First-principles data

w-BN (space group P63mc), +1% biaxial strain in the (0001) plane / DFT-LDA / V/N: 5.9 Å³ per atom [experiment: unstrained BN (F-43m): volume = 5.91 Å³/atom (diffraction)]
monoclinic Co1 Pt2 Rh1 (space group C2/m, monoclinic), +1% uniaxial strain along [001] / DFT (PBE) / magnetic moment per atom: 0.80 Bohr magnetons per atom
trigonal As1 Ge1 P1 Zn1 (space group P3m1, trigonal) / PBEsol+D3(BJ) / calculated band-gap energy: 0.00 eV
1T-TiSe2 (space group P-3m1) / rev-vdW-DF2 / mean carrier speed at the Fermi energy: 3.748 10⁵ m/s
orthorhombic Al1 In1 N2 (space group Pmn2₁, orthorhombic), +3% biaxial strain in the (001) plane / DFT (PBE) / longest In bond length in the first coordination shell: 2.237 Å / out-of-plane strain normal to (001): -2.220 %
PtNi3GeSi3 (space group Pm) / DFT (PBEsol) / cell length a: 5.234 Å / unit cell dimension b: 3.452 Å / c-axis lattice parameter: 5.731 Å / density: 8.468 g cm⁻³ / ⟨dNN⟩: 2.306 Å / conventional unit cell angle β: 90.53 degrees
trigonal In1 Sb6 Sc2 Y3 (space group P3m1, trigonal) / DFT (PBEsol) / calculated band-gap energy: 0.00 eV
corundum-type In2O3 (space group R-3c), +2% biaxial strain in the (0001) plane / DFT (PBEsol) (remark: doubtful) / E_strained − E_unstrained: 9.472 meV atom⁻¹
Ba2ZrTiO6 (space group P4/mmm), +1% uniaxial strain along [001] / DFT (PBEsol) / E_strained − E_unstrained: 1.039 meV atom⁻¹ / uniaxial stress σ (positive in tension): 2.631 GPa
orthorhombic Ir1 Ni1 Ru1 Si6 (space group Imm2, orthorhombic) / PET-OMat-S (machine-learned potential) / bulk modulus B: 161 GPa
trigonal Al2 In1 Sb3 (space group P3m1, trigonal) / PET-OMAD-S (machine-learned potential) / bulk modulus B: 46 GPa
rock-salt RbI (space group Fm-3m), at 1.5 GPa / r2SCAN meta-GGA / V/N: 45.7 Å³ per atom [experiment: RbI (Fm-3m) at ambient pressure: volume = 49.47 Å³/atom (diffraction)]
trigonal C1 Si2 (space group P3m1, trigonal) / DFT-LDA / V/N: 12.0 Å³ per atom
dzharkenite (FeSe₂) / revTPSS (remark: doubtful) / DOS near EF (about ±0.4 eV): 0.125 states/eV per atom
beta-InSe, +1% biaxial strain in the (0001) plane / MACE-MPA-0+D3(BJ) (machine-learned potential) (remark: without LO-TO splitting) / highest optical phonon frequency at Γ: 217 1/cm [experiment: unstrained InSe (P63/mmc): highest zone-centre phonon = 227 cm⁻¹ (micro-Raman at room temperature)]
monoclinic Hf1 Nb1 O4 (space group P2₁, monoclinic) / TPSS (remark: doubtful) / DOS near EF (about ±0.4 eV): 0.400 states/eV per atom